DFT results

M06-2X run on In2GaAl3As6 in P-4m2 finished: theoretical band-gap energy = 4.1 eV
hybrid DFT (HSE06) run on MoPt2Au2 in P-3m1 finished: minimum optical phonon frequency ω_min at the Γ point (imaginary modes negative) = 31.89 1/cm
WC run on CsSbCl6 in R-3 finished: formation energy from the elements = -1.1 eV/atom
DFT-PBEsol run on Ga4AlPN3Sb in Cm finished: formation energy from the elements = -0.2 eV/atom
PET-OMat-S (machine-learned potential) run on CdHg3Te4 in I-42m finished: minimum optical phonon frequency ω_min at the Γ point (imaginary modes negative) = 25.18 1/cm
MACE-MPA-0+D3(BJ) (machine-learned potential) run on Be2TeS in P2/m finished: V/N = 19 Å³/atom
rMS-RPBEl run on TiIn6 in Fm-3m, cell parameters taken from ZrIn6 finished: density of states N(E) averaged over approximately EF ± 0.2 eV = 0.665 states/eV per atom, spin polarization around the Fermi energy = 19.86 %
hybrid DFT (HSE06) run on PbSnO3 in Cmcm finished: V/N = 14 Å³/atom; vs lab value: PbSnO3 (Fd-3m): volume = 15.39 Å³/atom (diffraction)
DFT (LDA) run on RuIrNi2Al4 in Pmm2 finished: theoretical band-gap energy = 0.0 eV
DFT (r2SCAN) run on RbLiMg3O4 in Cm (remark: doubtful) finished: harmonic average of the effective mass of holes over crystal directions = 1.975 m0
DFT (LDA) run on ZrPd8 in I4/mmm (remark: doubtful: it includes the strain energy of another functional's geometry) finished: formation energy from the elements = -0.4 eV/atom
GLLB-SC run on MgCd5S6 in P3m1 finished: theoretical band-gap energy = 2.7 eV
hybrid DFT (HSE06) run on Ba2ScAuO6 in Fm-3m (remark: without LO-TO splitting) finished: top zone-centre optical mode = 736 1/cm
r²SCAN+D3(BJ) run on H4NI in P4/nmm finished: formation energy from the elements = -0.6 eV/atom; vs lab value: H4NI (rock-salt (B1), Fm-3m): formation enthalpy = -202.1 kJ/mol (298 K)
HSEsol run on BaN2 in C2/c, cell parameters taken from RaN2 finished: theoretical band-gap energy = 0.0 eV
PET-OMAD-S (machine-learned potential) run on SnPtO4 in P2/m (remark: without LO-TO splitting) finished: top zone-centre optical mode = 740 1/cm